Calculated properties

formula; symmetry; case; experiment; theory; remark; computed bandgap [eV]
Ti2VO6; P4_2/mnm; -; -; r2SCAN+U; -; 1.29
Ca2Ga0.214Al1.786O5; Ima2; random alloy; -; HSE06; -; 5.17
MgZn7O8; P3m1; -; -; r²SCAN; -; 1.54
Y0.25Ga1.75Se3; Cc; random solid solution; -; HSE06; The cell didn't keep the structure that is given, since its atoms moved up to 1.1 Å from their sites, so its values are those of a distorted form; 2.09
Ni0.25Fe0.75Ta2O6; P42/mnm; random alloy; -; HSE06; -; 2.56
Ag2In2SiSe6; Cc; -; optical gap = 1.68 eV (single crystal, 300 K); r2SCAN+rVV10; -; 0.85
Hg0.886Zn0.114Se; F-43m; random alloy; -; HSE06; -; 0.06
Ge2SeS; P2_1/m; -; Ge2SeS (alloy, Pnma): band gap = 1.38 eV (polarised absorption and photoreflectance); r2SCAN+rVV10; -; 1.21
LaP0.756Sb0.244; Fm-3m; random solid solution; -; HSE06; -; 0.00
Zn0.943Pb0.057Se; F-43m; random alloy; -; HSE06; -; 1.87
BaZr0.25Bi0.75O3; Pm-3m; random alloy; -; HSE06; -; 0.42
Sr0.25Ca0.75V4O9; P4/n; random solid solution; -; HSE06; -; 3.98